Compound	Space group	System	observed	Method	Remark	Highest zone-center phonon frequency [cm⁻¹]
trigonal SrRu$_2$O$_6$	P$\bar{3}$1m, #162	-	highest zone-centre phonon 632.5 cm⁻¹ (layered hexagonal, Ru honeycomb, powder, 300 K, polarized Raman)	PET-MAD-S 1.6 (machine-learned potential)	without LO-TO splitting	649
tetragonal CaC$_2$	P4$_2$/mnm, #136	-	CaC2 (I4/mmm): highest zone-centre phonon 1858 cm⁻¹ (Raman)	r2SCAN+rVV10	without LO-TO splitting	1947
orthorhombic GeS$_2$	Fdd2, #43	-	-	r²SCAN	without LO-TO splitting	433
hexagonal TiMg$_2$	P6/mmm, #191	-	-	BEEF-vdW	without LO-TO splitting	307
rhombohedral NaIrF$_6$	R$\bar{3}$, #148	-	-	PBEsol	doubtful: it relaxed to a cell whose proportions differ from the given one's by over 8%; without LO-TO splitting	659
orthorhombic Sn$_3$PbSi$_2$	Imm2, #44	lattice parameters set to Sn$_3$GeSi$_2$ values	-	PBEsol	without LO-TO splitting	358
SrO4Br2	Ccce	-	-	r2SCAN+D3(BJ)	without LO-TO splitting	753
SrHfPd2	P4/mmm	-	-	LDA	without LO-TO splitting	166